compound	space group	case	functional	remark	result	experimental value
ordered Mg₀.₇₅Zn₀.₂₅Ge₀.₅Si₀.₅N₂	P1	-	r2SCAN	-	effective mass of electrons 0.30 m_e	-
ordered CuAl₀.₅Ga₀.₅O₂	P3̄m1	-2% (0001) biaxial strain	GW (G0W0 from PBEsol)	-	calculated E_gap 2.4 eV	unstrained CuAl0.5Ga0.5O2 (alloy, R-3m): band gap 2.84 eV (optical absorption)
GaBAsP	R3m	+0.75% uniaxial deformation along [11̄00]	r2SCAN+rVV10	-	strain energy 0.547 meV per atom; stress along the uniaxial loading direction (positive for tension) 1.425 GPa	-
PbFI	-	sheet, +0.75% biaxial strain in its plane	PBE	-	average nearest-neighbor distance 2.861 angstrom; distance between the outermost atomic planes 6.190 angstrom; d_min(I–first shell) 3.412 angstrom; maximum first-shell I–neighbour separation r_max 3.754 angstrom	-
μ-Nb₇Fe₆	-	-	PBE	doubtful: it includes the strain energy of another functional's geometry	E_form -0.1 eV per atom	-
Pb₂AlTaO₆	P4/mmm	-	HSE06@PBE	-	calculated direct band gap 2.912 eV	-
Br₂Cl₃F₃	Cm	+0.75% (001) biaxial strain	PBE+D3(BJ)	-	maximum first-shell Br–neighbour separation r_max 2.579 angstrom; εzz (z normal to the (001) plane) -0.514 %	-
Cs2Pb2ClBr5	Fmm2	-2.4% biaxial strain in the (010) plane	PBE0@PBE	-	calculated direct band gap 2.871 eV	-
beta-Zr₂N₂S	-	-	PBEsol	doubtful	average nearest-neighbor distance 2.257 angstrom; unit-cell edge length c 12.72 angstrom; mean distance d_avg of the 4 nearest atoms from the Zr site 2.135 angstrom	a = 3.611, c = 12.818 Å (diffraction)
ordered ScSbS₁.₅Te₁.₅	C2/m	-	PBE+D3(BJ)	-	average volume per atom 26 Å³/atom	-
NaSb	P6₃/mmc	relaxed from the NiAs structure type	r2SCAN+D4	doubtful: it includes the strain energy of another functional's geometry	ΔE relative to P21/c 558.0 meV per atom	-
CuSnO₂	-	freestanding sheet	LDA	doubtful	density of states within about 0.2 eV of the Fermi energy 0.225 states/eV per atom	-